With MS0, we obtain for Ti2HfMo2 (R-3m, #166) (lattice fixed to that of Ti2TaMo2) a density of states within about 0.2 eV of the Fermi energy of 1.132 states/eV per atom.
Calculations on Ba4Sn3O10 (I4/mmm, #139) with rigid-ion Morse (force field) yield a K0 of 126 GPa.
With r2SCAN+SOC, we obtain for Zr2CSn (R-3m) an E_form of -0.9 eV per atom.
Calculations on Hf2SSe2Te (P3m1) (+1.5% uniaxial strain along [11-20], other dimensions held) with r2SCAN+D3(BJ) yield a nearest-neighbor distance averaged over all atoms of 2.660 Å, a shortest Se–X distance (X in the first shell) of 2.647 Å and a longest center-to-vertex distance in the Se coordination polyhedron of 2.698 Å.
With r²SCAN, we obtain for Y2PtCd (Fm-3m, #225) a mass per unit volume of 8.704 g cm⁻³, a nearest-neighbor distance averaged over all atoms of 3.110 Å, a lattice parameter a of 7.181 Å and an avg. NN distance at the Cd site (8 neighbors) of 3.110 Å.
With GGA-PBEsol, we obtain for Sn2Cd2SSe3 (R3m, #160) (remark: without LO-TO splitting) a highest optical phonon frequency at Γ of 206 1/cm.
With GFN1-xTB (tight binding), we obtain for GeSi5 (P3m1, #156) ((0001) biaxial strain, ε = -1.5%) a volume per atom of 22 A^3/atom.
Calculations on SrAuIn2Ge (I4mm, #107) (-0.5% uniaxial deformation along [110]) with HSE (remark: without LO-TO splitting) yield a highest optical phonon frequency at Γ of 210 1/cm.
Calculations on SnSc4Se7 (P-3m1, #164) with LDA (remark: without LO-TO splitting) yield a highest optical phonon frequency at Γ of 291 1/cm.
Calculations on CdZnSn2As4 (I-4, #82) (external pressure of 4.5 GPa) with PET-OMat-S (machine-learned potential) (remark: without LO-TO splitting) yield a highest optical phonon frequency at Γ of 242 1/cm.
With GGA-PBEsol, we obtain for chalcopyrite ZnSnP2 ((100) biaxial strain, ε = +2.4%) a volume per atom of 23 A^3/atom.
Calculations on Al4GaN5 (Immm, #71) ((001) biaxial strain, ε = -1.2%) with r²SCAN yield a volume per atom of 8 A^3/atom.
Calculations on Ga3BP4 (Amm2, #38) with GFN1-xTB (tight binding) yield a Debye temperature derived from elastic moduli of 408.3 K.
With r2SCAN+D3(BJ), we obtain for alpha-quartz GeO2 (P3_121, #152) (+3% (0001) biaxial strain, out-of-plane dimension fixed) a softest optical mode frequency at q = 0 (negative if unstable) of 113.9 1/cm, a relative permittivity εr (electronic contribution, averaged over directions) of 2.888, a n_avg (long-wavelength limit, mean over directions) of 1.699 and an optical birefringence (extraordinary minus ordinary) of 0.018. In experiments on unstrained GeO2 (P42/mnm), the electronic permittivity is 4.1 (in the basal plane). In experiments on unstrained GeO2 (hexagonal, P3121), the size of the birefringence is 0.04. In experiments on unstrained GeO2 (quartz, P3121), the refractive index is 1.735.
Calculations on ZrGaTl2 (I4/mmm, #139) with HSE yield an E_form of -0.1 eV per atom.
Calculations on wolframite-type MgWO4 (P2/c, #13) ((001) biaxial strain, ε = +1.6%) with r²SCAN yield a longest center-to-vertex distance in the Mg coordination polyhedron of 2.214 Å and an out-of-plane strain ε⊥ for the (001) orientation of -1.044 %.